Simulation summary

When ScTaO4 (Cmc2_1) (ε_biax = +3% in the (001) plane) is calculated with GGA-PBEsol, the a-axis lattice constant is 3.830 angstrom, the b lattice parameter is 16.15 angstrom, the cell length c is 5.112 angstrom, the density ρ is 6.089 g/cm3, the ⟨d_NN⟩ is 1.969 angstrom and the shortest Sc–X distance (X in the first shell) is 2.063 angstrom. We ran GGA-PBEsol on Cu2SnS3 (Cc) (+1% biaxial strain in the (001) plane) and found that its a-axis lattice constant is 6.671 angstrom, its b lattice parameter is 11.55 angstrom, its cell length c is 6.593 angstrom, its density ρ is 4.760 g/cm3, its ⟨d_NN⟩ is 2.309 angstrom and its shortest Cu–X distance (X in the first shell) is 2.280 angstrom. As measured, Cu2SnS3 (Cc) has a = 6.65, b = 11.53, c = 6.66 Å (powder, on the paper's own axes). As measured, unstrained Cu2SnS3 (monoclinic, Cc) has a density of 4.708 g/cm³ (X-ray density).